{"formula": "CCdN₂", "sg": "I4̄2d", "case": "(100) in-plane biaxial strain of +0.75%", "xc": "PET-OMAD-S+D3(BJ) (machine-learned potential)", "strain energy [meV per atom]": 0.267, "direction-averaged in-plane stress σip (positive for tension) [GPa]": 0.379}
{"formula": "lithium strontium titanium oxide (Li₂SrTiO₄)", "sg": "I4̄2m", "xc": "RPA@r2SCAN", "formation energy per atom [eV per atom]": -2.9}
{"formula": "silver copper vanadium telluride (Ag₂CuVTe₄)", "sg": "P4̄2m", "xc": "HISS", "cell volume per atom [Å³ per atom]": 32}
{"formula": "indium gallium aluminum antimonide (InGa₃AlSb₅)", "sg": "R3m", "xc": "r2SCAN+D3(BJ)", "cell volume per atom [Å³ per atom]": 30}
{"formula": "Cl₆PbRbSb", "sg": "P312", "xc": "PET-MAD-S 1.6 (machine-learned potential)", "cell volume per atom [Å³ per atom]": 36}
{"formula": "cesium sodium cadmium fluoride (Cs₂NaCdF₆)", "sg": "Fm3̄m", "case": "(001) in-plane biaxial strain of +2.4%", "xc": "HSE06", "remark": "without LO-TO splitting", "top zone-centre optical mode [1/cm]": 458}
{"formula": "Cu₂MnSe₄Si", "sg": "I4̄2m", "xc": "LC-ωPBE", "lowest Γ-point phonon frequency excluding acoustic modes (imaginary reported as negative) [1/cm]": 60.12}
{"formula": "Ge₃SiSr", "sg": "I4mm", "xc": "GGA-PBEsol", "remark": "without LO-TO splitting", "top zone-centre optical mode [1/cm]": 275}
{"formula": "MgAs2", "sg": "I4122", "xc": "WC", "CBM effective mass [m₀]": 0.13}
{"formula": "AlAs₂Ga₃Sb₂", "sg": "P3m1", "case": "at p = 4 GPa", "xc": "HSE06", "theoretical band gap [eV]": 0.4}
{"formula": "Ti3Ru", "sg": "Fm-3m", "xc": "GGA-PBEsol", "lowest Γ-point phonon frequency excluding acoustic modes (imaginary reported as negative) [1/cm]": 171.7}
{"formula": "La₂PPt₂Sb", "sg": "P3m1", "xc": "PET-OMat-S (machine-learned potential)", "K0 [GPa]": 93}
{"formula": "Ta2AsP", "sg": "Pmc21", "xc": "GGA-PBEsol", "density of states N(E) averaged over approximately EF ± 0.2 eV [states/eV per atom]": 0.316, "G_VRH [GPa]": 101.6, "VRH Young's modulus [GPa]": 255.8, "VRH Poisson's ratio": 0.259, "polycrystalline longitudinal elastic wave velocity vl [km/s]": 5.154, "shear sound speed (polycrystalline) [km/s]": 2.939}
{"formula": "Mg-Sc-Rh compound Mg₃Sc₃Rh₂", "sg": "P6̄2m", "xc": "HSE06", "cell volume per atom [Å³ per atom]": 20}
{"formula": "SSe₂Sr₃", "sg": "Immm", "xc": "GGA-PBEsol", "hole effective mass mh* harmonically averaged over directions [m₀]": 0.430, "G_VRH [GPa]": 30.81, "VRH Young's modulus [GPa]": 76.05, "VRH Poisson's ratio": 0.234, "polycrystalline longitudinal elastic wave velocity vl [km/s]": 4.516}
{"formula": "beryllium zinc tin arsenide (BeZnSn₂As₄)", "sg": "I4̄2m", "xc": "HSE06", "CBM effective mass [m₀]": 0.13}
{"formula": "HfPdCuIn", "sg": "F-43m", "xc": "GGA-PBEsol", "formation energy per atom [eV per atom]": -0.5}
{"formula": "beta-cristobalite-type GeO₂", "sg": "I4̄2d", "case": "(001) in-plane biaxial strain of +3%", "xc": "GGA-PBEsol", "lowest Γ-point phonon frequency excluding acoustic modes (imaginary reported as negative) [1/cm]": 144.7, "κl,avg (300 K) [W/(m K)]": 9.441, "lattice thermal conductivity perpendicular to the c axis at 300 K [W/(m K)]": 11.05, "measured": "GeO2 (P42/mnm): thermal conductivity 52.9 W/(m K) (film, 1100 nm, along c, 300 K, time-domain thermoreflectance)"}
{"formula": "AgSbSn2", "sg": "P4/mmm", "xc": "WC", "density of states N(E) averaged over approximately EF ± 0.2 eV [states/eV per atom]": 0.534, "Fermi velocity averaged over the Fermi surface [10⁵ m/s]": 9.329}
{"formula": "AlB2-type B₂Ti", "sg": "P6/mmm", "case": "+2.4% biaxial (101̄0) strain at constant perpendicular cell length", "xc": "HSEsol", "density of states N(E) averaged over approximately EF ± 0.2 eV [states/eV per atom]": 0.103, "strain energy [meV per atom]": 20.51, "direction-averaged in-plane stress σip (positive for tension) [GPa]": 15.71}
{"formula": "niobium molybdenum silicide (NbMoSi)", "sg": "P6̄2m", "xc": "AM05", "cell volume per atom [Å³ per atom]": 15}
{"formula": "Pb6MgSe7", "sg": "I4/mmm", "xc": "r²SCAN", "cell volume per atom [Å³ per atom]": 29}
{"formula": "Sn5Ge4Si3", "sg": "Cm", "xc": "PET-OMat-S (machine-learned potential)", "Debye temperature ΘD from the average sound velocity [K]": 268.3}
{"formula": "ordered Hf₀.₅Zr₀.₅Ge", "sg": "Pm", "xc": "r²SCAN", "density of states N(E) averaged over approximately EF ± 0.4 eV [states/eV per atom]": 0.351, "Γ-point frequency of the computational cell's topmost phonon branch [1/cm]": 264.3, "energy relative to the composition-weighted average of ZrGe and HfGe in their Cmcm forms [meV per atom]": 1.202}